## SbB2P3 (P3m1, No. 156)
DFT (PBE) results
volume: 15.9 Å3/atom

## HfSnS2Se2 (P2/m), +0.5% biaxial strain in the (100) plane
RPBE results
total DOS at the Fermi energy: 0.123 states/eV per atom

## Mg2Zn3S4Se (R3m)
DFT (PBE) results
E_form: -1.00 eV/atom

## Ba2ZrTiO6 (P4/mmm, No. 123), +2% uniaxial strain along [001]
r2SCAN meta-GGA results
volume: 14.0 Å3/atom

## MnZn5O6 (P3m1, No. 156), -1.5% uniaxial strain along [11-20]
DFT (PBE) results
net spin moment: 0.41 μB per atom

## rock-salt LiCl (Fm-3m), -1% biaxial strain in the (110) plane
r2SCAN meta-GGA results
volume: 16.4 Å3/atom
measured: unstrained LiCl (Fm-3m): volume = 17.00 Å³/atom (diffraction)

## MgTaNbO6 (P-421m), -3.6% biaxial strain in the (001) plane
PBE0@PBE results
theoretical lowest direct band-gap energy E_dir: 5.424 eV

## Sc5AlN6 (C2/m, No. 12), +2% biaxial strain in the (001) plane
DFT (PBE) results
volume: 11.4 Å3/atom

## thorium ditelluride (Pnma, No. 62)
SevenNet-0 (machine-learned potential) results
lowest zone-center optical phonon frequency (negative if imaginary): 36.60 cm⁻¹

## Sc4InAl2GaN8 (P2/m, No. 10)
DFT (PBEsol) results
shortest N–neighbor distance in the first coordination shell: 2.074 angstrom
d_max from N to its first coordination shell: 2.316 angstrom

## LuNaSSe (I41md, No. 109), +1.5% uniaxial strain along [110]
PBE+D3 results
electron effective mass: 0.36 mₑ

## MnCd2S3 (I-4m2, No. 119)
r2SCAN+rVV10 results
net spin moment: 0.00 μB per atom

## TiCo (Pm-3m, No. 221)
vdW-DF-cx results
volume: 12.7 Å3/atom

## Sc2Se2Te (R3m, No. 160)
MACE-MPA-0+D3(BJ) (machine-learned potential) results
elastic constant C44: 18.29 GPa

## Sn13Si3 (P3m1)
DFT (PBEsol) results
volume: 31.8 Å3/atom

## VAsBr (P3m1, No. 156)
PBE+D3(BJ) results
cell parameter a: 3.333 angstrom
c-axis lattice parameter: 6.043 angstrom
crystal density: 5.877 g/cm³
mean distance to the closest neighbouring atom: 2.501 angstrom
shortest As–neighbor distance in the first coordination shell: 2.477 angstrom
d_max from As to its first coordination shell: 2.477 angstrom

## GePtF6 (R-3m, No. 166)
SevenNet-0 (machine-learned potential) results
E_form: -1.42 eV/atom

## molybdenum(IV) selenide, two-dimensional structure
WC results
E_form: -0.59 eV/atom

## GeBiSbS4, two-dimensional structure
PW91 results
remark: doubtful: the gap is so narrow that the bands may be crossed or inverted
theoretical bandgap energy: 0.10 eV

## In3GaAlN5 (Cm)
DFT-LDA results
electron effective mass: 0.11 mₑ

## Cd2SSe (P3m1)
Stillinger-Weber (force field) results
total energy with respect to the Pmc21-ordered phase: 3.191 meV/atom

## Cs2AuSbI6 (P4/mmm)
DFT (PBEsol) results
remark: doubtful
total DOS at the Fermi energy: 0.214 states/eV per atom

## SnGeSi2O8 (Cmmm, No. 65), +0.8% biaxial strain in the (001) plane
MACE-MPA-0 (machine-learned potential) results
volume: 9.6 Å3/atom

## HfAu2 (I4/mmm)
MACE-MPA-0 (machine-learned potential) results
volume: 18.7 Å3/atom